| compound | space group | system | functional | remark | result | observed |
|---|---|---|---|---|---|---|
| Hf2CrZn | P4/mmm | - | MACE-MPA-0 (machine-learned potential) | - | E_f -0.07 eV per atom | - |
| triclinic C₆H₄F₄Br₂N₂ | P1̄ | with the lattice vectors of C₆H₄F₄I₂N₂ | DD-r²SCANH | - | calculated direct band gap 7.517 eV | - |
| tetragonal Sr₄ZnO₅ | I4 | with the lattice vectors of Ca₄ZnO₅ | HSE06 | - | calculated bandgap 4.78 eV | - |
| orthorhombic Hf₃NbO₈ | Cmmm | uniaxially strained by +2% along [001] | r²SCAN | - | ΔE vs. the undeformed cell 2.859 meV atom⁻¹; uniaxial stress σ (positive in tension) 4.504 GPa | - |
| monoclinic SnGe₁₂Pb₃ | Pm | - | PET-OMat-S (machine-learned potential) | - | lowest ω_opt(Γ) (< 0 if imaginary) 25.12 cm-1 | - |
| orthorhombic Au₂SnS₂Se | Cmc2₁ | - | PBEsol | - | lowest ω_opt(Γ) (< 0 if imaginary) 27.18 cm-1 | - |
| orthorhombic YCoAlGa | Cmc2₁ | - | r²SCAN | - | mean atomic volume 17.4 Å3/atom | - |
| CsNa2P | R-3m | - | HSE06 | - | mean atomic volume 32.6 Å3/atom | - |
| Ag3AsO4 | R3c | -0.5% uniaxial strain along [11-20] | r²SCAN | - | mean atomic volume 14.5 Å3/atom | unstrained Ag3AsO4 (P-43n): volume 14.31 Å³/atom (diffraction) |
| trigonal BaPbAu₂As₂ | P3̄m1 | +1.6% biaxial strain parallel to (112̄0), zero out-of-plane strain | HSE06 | - | calculated bandgap 0.00 eV | - |
| tetragonal NbW₂Re₄ | I4mm | - | HSE06 | - | N(E) within ~0.2 eV of EF 0.567 states/eV per atom | - |
| cubic LaPb | Pm3̄m | with the lattice vectors of LaIn | PBEsol | - | N(E) within ~0.2 eV of EF 1.402 states/eV per atom; mean carrier speed at the Fermi energy 3.942 10⁵ m/s; elastic tensor component C11 5.62 GPa; elastic tensor component C12 93.49 GPa; elastic tensor component C44 -0.09 GPa | - |
| orthorhombic Hf₄Au₄BiSb₃ | Fmm2 | - | OFR2 | doubtful: it includes the strain energy of another functional's geometry | E_f -0.34 eV per atom | - |
| LiAlW2O8 | P-3m1 | - | HSE06 | - | calculated direct band gap 6.182 eV; 50th-percentile optical transition energy 10.40 eV | - |
| monoclinic In₂TaNbO₈ | P2 | - | MACE-MPA-0+D3(BJ) (machine-learned potential) | - | mean atomic volume 12.4 Å3/atom | - |
| rhombohedral YRhH₆ | R3̄m | - | HSE06 | - | calculated bandgap 1.91 eV | - |